Simulation summary

N2 O5 S3 in P21/c, (001) surface plane by r²SCAN+rVV10 → surface energy 0.17 J m-2
Ag2 Al1 Sr2 in Fdd2 by DFT-PBEsol → modulus of rigidity (G) 16 GPa, Young's modulus 43 GPa
Bi1 Cs1 Te2 in R-3m by r²SCAN+rVV10 → net magnetic moment μ 0.00 Bohr magnetons per atom
Ho2 I2 Se1 in R-3m by r²SCAN+D4 (remark: 4f levels left out) → theoretical energy gap 0.00 eV
Cd4 Hg1 Te5 in I-4 by G₀W₀@r²SCAN → theoretical E_g^G₀W₀ 1.38 eV; vs measured: Cd4 Hg1 Te5 (alloy, F-43m): band gap = 1.05 eV (300 K, optical transmission)
Hf6Zr3N in Cmc21, (310) surface by r²SCAN+rVV10 → surface energy 2.20 J m-2
La4Au2O in Fd-3m by DFT-r2SCAN → heat of formation -1.36 eV per atom
Cu1 Ni1 Sb2 in P-3m1 by DFT-r2SCAN → volumetric mass density 8.31 g/cc, formation energy ΔE_cp relative to the most competing phases 14 meV atom⁻¹, E_coh 3.54 eV per atom, Fermi-level density of states 0.35 per eV per atom
Pd3 Sb1 in Pmmn, (001) surface plane by DFT-r2SCAN → surface energy 0.90 J m-2
Ba2 Mo1 O5 in Pnma, (001) surface plane by DD-RSH-CAM, as a correction to r²SCAN+rVV10 (remark: about 0.9 eV more on a face of like energy) → DD-RSH-CAM ionization potential 5.31 eV, electron affinity χ calculated with DD-RSH-CAM 0.76 eV
LiU3O8 in Amm2 by DFT-r2SCAN → mean atomic volume 14.3 Å^3/atom
Ag1 Sn3 Sr1 in I4mm, (213) surface plane by r²SCAN+rVV10 → surface energy 0.65 J m-2
half-Heusler LuPtSb by DFT-r2SCAN → net magnetic moment μ 0.00 Bohr magnetons per atom
Ge2 La1 Mn2 in I4/mmm, (103) surface plane by DFT-r2SCAN → surface energy 1.00 J m-2
Hf1 N5 Y4 in R-3m, Va(N)[0] by DFT-r2SCAN → change in total supercell magnetisation on introducing a vacancy 0.00 Bohr magnetons
Rh3S8 in R-3 by DFT-r2SCAN → net magnetic moment μ 0.00 Bohr magnetons per atom